Calculated properties

formula, space group, case, functional, remark, result, experiment
trigonal Mg₃As₂, -, -, r²SCAN, -, volume 21.2 Å³ per atom, Mg3As2 (Pn-3m): volume = 22.70 Å³/atom (diffraction)
calcium nickel germanide (CaNiGe₂), "Cmcm, No. 63", -, r²SCAN, -, density 5.56 g/cm³; energy above competing phases -12 meV/atom; cohesive energy 4.19 eV/atom; states at Fermi level 0.42 per eV per atom, -
Mn-Ir compound Mn₅Ir, "Cmmm, No. 65", -, SCAN, the magnetic order is undecided, largest atomic moment 3.72 μB; magnetisation 0.41 T; size of the spin polarisation at Fermi level 22 %; lead of parallel spins over the best other order -499 meV per magnetic atom, -
Fe-Ni compound Fe₄Ni₅, "I4/mmm, No. 139", (100)-oriented surface, r²SCAN, -, surface energy 2.47 J/m², -
yttrium scandium nitride (YSc₂N₃), "P-3m1, No. 164", -, r2SCAN+rVV10, -, volume 12.4 Å³ per atom, -
La₂CCl, "R-3m, No. 166", -, r²SCAN, -, net magnetic moment 0.00 μB per atom, -
orthorhombic LiMgN, -, -, r²SCAN, -, formation energy -0.78 eV per atom, -
V-Mo-Cr compound V₈MoCr₂, "C2/m, No. 12", -, r²SCAN, -, net magnetic moment 0.00 μB per atom, -
magnesium zinc phosphide (Mg₂ZnP₂), "P3m1, No. 156", -, r²SCAN, -, formation energy -0.64 eV per atom, -
ThSiO₄, "I4₁/amd, No. 141", -, HSE, -, calculated band gap 6.99 eV, -
L12 CrPt₃, -, -, r²SCAN, the magnetic order is undecided, largest atomic moment 3.14 μB; magnetisation 0.00 T; size of the spin polarisation at Fermi level 0.00 %; lead of parallel spins over the best other order -3 meV per magnetic atom, "ordered moment = 2.88 μB (for Cr, polarized neutron diffraction), net moment = 0.63 μB/atom (from the magnetisation, on an annealed alloy)"
copper iron oxide (CuFeO₃), "R-3, No. 148", -, r²SCAN, -, net magnetic moment 0.60 μB per atom, -
strontium zirconium oxide (Sr₃Zr₂O₇), "Ccce, No. 68", -, r²SCAN, -, electronic permittivity by r2SCAN 4.00, -
magnesium nickel germanide (MgNiGe), "Pnma, No. 62", -, r²SCAN, -, formation energy -0.37 eV per atom, -
rock-salt MgS, Fm-3m, -, AFQMC on cohesion (with the RPA's size correction), -, cohesive energy by AFQMC 4.02 eV per atom; share of the cohesive energy that comes from correlation 31 %, cohesive energy = 739 kJ/mol (heats of formation)
Na2H4Te2O7, P-1, -, r²SCAN, -, formation energy -1.30 eV per atom, -
CdZnSe2, P-4m2, -, r2SCAN+rVV10, -, formation energy -0.76 eV per atom, -
InAlSb2, P-4m2, -, G0W0@r2SCAN, -, least direct gap by G0W0 from r2SCAN 1.32 eV; excess of the least direct gap over the band gap by G0W0 from r2SCAN 0.00 eV, -
tungsten molybdenum sulfide (W₃MoS₈), "P-6m2, No. 187", -, r2SCAN+rVV10, -, bulk modulus 60 GPa, -
zinc manganese selenide (Zn₄MnSe₅), "Cm, No. 8", -, r²SCAN, -, volume 23.2 Å³ per atom, -
Nowotny–Juza LiCdP, -, -, the relaxation of a second structure type (r2SCAN), -, calculated change of the functional's gap to the ZrBeSi-type form -0.57 eV; change of volume to the ZrBeSi-type form -0.2 %, -
Ta4Nb4Ru, I4/mmm, -, r²SCAN, -, bulk modulus 204 GPa, -
cerium osmium boride (CeOs₂B₂), "Fddd, No. 70", -, r²SCAN, -, formation energy -0.54 eV per atom, -
AuAsO4, C2/c, -, HSE, -, calculated band gap 3.72 eV, -